Within r2SCAN, HfPd (space group Cmcm, no. 63) is found to have a calculated E_gap of 0.00 eV. Measurements on RbLuS2 (R-3m) find an optical gap of 4.0 eV (at room temperature, from photoluminescence excitation spectra, on an Eu-doped single crystal). RbLuS2 (space group R-3m) was studied in an optimally tuned hybrid with spin-orbit coupling, where its calculated E_gap equals 3.91 eV. K2PbP4O12 (space group I-4, no. 82) was studied in HSE06, where its calculated E_gap equals 6.65 eV. Within an optimally tuned hybrid with spin-orbit coupling, InHf2SbO8 (space group C2/m, no. 12) is found to have a calculated E_gap of 4.97 eV. Be(OH)2 (space group P42/nmc) was studied in HSE06, where its calculated E_gap equals 6.64 eV. Li2Be3SiN4 (space group P-3m1, no. 164) was studied in HSE06, where its calculated E_gap equals 4.95 eV. Within evGW0, MgAl2O4 spinel (space group Fd-3m) is found to have a calculated E_gap of 9.07 eV. Within HSE06, Ca2Ga2Se2S3 (space group P-3m1, no. 164) is found to have a calculated E_gap of 1.85 eV. Within HSE06, CsYBe4N4 (space group P4/nbm) is found to have a calculated E_gap of 2.37 eV. Within r2SCAN+rVV10, paralaurionite (lead hydroxychloride) is found to have a calculated E_gap of 3.26 eV. 1T-zirconium ditelluride (space group P-3m1, no. 164) was studied in r2SCAN+D4, where its calculated E_gap equals 0.00 eV. TlEr3(C2O4)2(HPO3)4·8H2O (space group P1) was studied in HSE06 (remark: 4f levels left out), where its calculated E_gap equals 4.37 eV. BaAlGeH (space group P3m1) was studied in r2SCAN+rVV10, where its calculated E_gap equals 1.00 eV. Li2PdCl6 (space group R-3, no. 148) was studied in vdW-DF-cx, where its calculated E_gap equals 1.64 eV. K2Zn2O3 (space group P21/c, no. 14) was studied in HSE06, where its calculated E_gap equals 3.15 eV. Within HSE06, Cs2HfO3 (space group Cmcm, no. 63) is found to have a calculated E_gap of 2.42 eV. In the lab, ThTl3 (Pm-3m) shows a band gap of 0 eV (a metal, no gap). ThTl3 (space group Pm-3m, no. 221) was studied in r2SCAN, where its calculated E_gap equals 0.00 eV. TlBiO2 (space group P2/c) was studied in DD-r2SCANH with spin-orbit coupling, where its calculated E_gap equals 2.49 eV. Within HSE06+D3, bismuth chloride (space group R-3, no. 148) is found to have a calculated E_gap of 4.02 eV. BaLa5In2 (space group P4/mmm, no. 123) was studied in r2SCAN+rVV10, where its calculated E_gap equals 0.00 eV. Pt5CdAs (space group P4/mmm) was studied in r2SCAN, where its calculated E_gap equals 0.00 eV. Within vdW-DF-cx, AcInI (space group P-3m1, no. 164) is found to have a calculated E_gap of 0.00 eV. LaAcAl2O6 (space group Fm-3m, no. 225) was studied in r2SCAN, where its calculated E_gap equals 4.32 eV. Within HSE06, GaAlS3 (space group Cc, no. 9) is found to have a calculated E_gap of 3.46 eV. Experimentally, CoSb2 (P21/c) has a band gap of 0.17 eV (thermal gap). monoclinic CoSb2 (space group P21/c) was studied in r2SCAN, where its calculated E_gap equals 0.00 eV. Measurements on Sr2CaTeO6 (P21/c) find a band gap of 3.75 eV (monoclinic double perovskite, ceramic, UV-vis diffuse reflectance). Sr2CaTeO6 (space group P21/c) was studied in r2SCAN, where its calculated E_gap equals 4.33 eV. Within QSGW, Na5IO6 (space group C2/m, no. 12) is found to have a calculated E_gap of 6.83 eV. As measured, CuGaTe2 (I-42d) has a band gap of 1.2 eV. Within HSE06+D3, chalcopyrite copper gallium telluride (space group I-42d, no. 122) is found to have a calculated E_gap of 1.58 eV. Within r2SCAN, Er4Cu(C2O4)2(HPO3)4(OH)·7H2O (space group P1) (remark: 4f levels left out) is found to have a calculated E_gap of 2.40 eV. RuCO3 (space group R-3c, no. 167) was studied in HSE06, where its calculated E_gap equals 2.92 eV. ThAlCN (space group P63mc, no. 186) was studied in r2SCAN+rVV10, where its calculated E_gap equals 1.77 eV. In the lab, ZnSnP2 (I-42d) shows a band gap of 1.66 eV (chalcopyrite, at Γ). Within HSE06, chalcopyrite ZnSnP2 (space group I-42d) is found to have a calculated E_gap of 1.73 eV.